ordered Hf₀.₇₅Ti₀.₂₅Se₂ [R3̄m, rhombohedral] was studied in vdW-DF3-opt1 (remark: doubtful: it includes the strain energy of another functional's geometry), where its E_form equals -1.28 eV atom⁻¹.
RaSb₂O₆ [P3̄1m, trigonal] was studied in DFT (PBEsol), where its lowest optical phonon frequency at Γ (imaginary shown as negative) equals 75.93 1/cm.
A lanthanum substitutional on yttrium in YTaN₂ [Pnma, orthorhombic] (on 1 of 8 sublattice sites) was studied in DFT (r2SCAN), where its energy of substitution equals 1.13 eV.
Cl substituting for Se in NaAg3TiSe4 [P-43m] (1 in 16) was studied in hybrid DFT (HSE06) (remark: doubtful), where its calculated maximum gap around the Fermi energy equals 1.222 eV.
MnFe₃Co [Imm2, orthorhombic] was studied in DFT (r2SCAN) (remark: doubtful: it includes the strain energy of another functional's geometry), where its E_form equals 0.35 eV atom⁻¹.
the (112̄0) AlBiS₂ surface [R3̄m, rhombohedral] (10.5 Å thick film) was studied in HISS, where its electron affinity equals 4.65 eV.
A (001)-oriented film of ordered LaP₀.₈As₀.₂ (~11 Å thick ({110} of the parent cubic lattice), outermost La replaced by Nd) was studied in DFT (PBEsol), where its spin polarisation near the Fermi level equals 81.31 % and its maximum atom-resolved spin moment equals 3.242 Bohr magnetons.
Within DFT (PBEsol), Ag substituting for Zn (next to 3 In and 6 Sc) in ScZnIn [P31m] (1 in 9) is found to have an energy of substitution of -0.03 eV.
the (100) Zr₄NiS₈ surface [C2/m, monoclinic] (12.5 Å thick film) was studied in DFT (PBEsol), where its electronic density of states near the Fermi level (within about 0.2 eV) equals 0.328 states/eV per atom, its spin polarisation near the Fermi level equals -28.51 % and its maximum atom-resolved spin moment equals 0.597 Bohr magnetons.
Within hybrid DFT (HSE06), a cadmium substitutional on indium (site 3 of 4) in In₂AlPSb₂ [P3m1, trigonal] (on 1 of 16 sublattice sites) (remark: doubtful) is found to have a net spin magnetic moment per cell of 0.000 Bohr magnetons and a maximum atom-resolved spin moment of 0.000 Bohr magnetons.
A vanadium substitutional on niobium in NbCoAl [I4mm, tetragonal] (on 1 of 9 sublattice sites) was studied in DFT (r2SCAN), where its electronic density of states near the Fermi level (within about 0.4 eV) equals 0.618 states/eV per atom, its spin polarisation near the Fermi level equals -14.62 %, its net spin magnetic moment per cell equals 12.49 Bohr magnetons and its maximum atom-resolved spin moment equals 1.298 Bohr magnetons.
EuHBr [P4/nmm, tetragonal] was studied in hybrid DFT (HSE06), where its calculated maximum gap around the Fermi energy equals 2.036 eV, its calculated E_LUMO − E_HOMO equals 2.036 eV and its maximum atom-resolved spin moment equals 6.716 Bohr magnetons.
LiZrPtGa [F4̄3m, cubic] was studied in DFT (PBEsol), where its lowest optical phonon frequency at Γ (imaginary shown as negative) equals 156.9 1/cm.
A silicon substitutional on phosphorus (site 1 of 2) in NaYP₂O₇ [P2₁, monoclinic] (on 1 of 8 sublattice sites) was studied in vdW-DF-cx (remark: doubtful: it includes the strain energy of another functional's geometry), where its energy of substitution equals 1.08 eV.
Within hybrid DFT (HSE06), a barium substitutional on potassium in FrKCl₂ [R3̄m, rhombohedral] (on 1 of 7 sublattice sites) (remark: doubtful: it includes the strain energy of another functional's geometry) is found to have an energy of substitution of 0.53 eV.
orthorhombic MgGeN₂ was studied in hybrid DFT (HSE06), where its calculated band gap Eg equals 4.23 eV. When MgGeN2 (Pna21) is measured, the band gap is 4.28 eV (film, optical transmittance).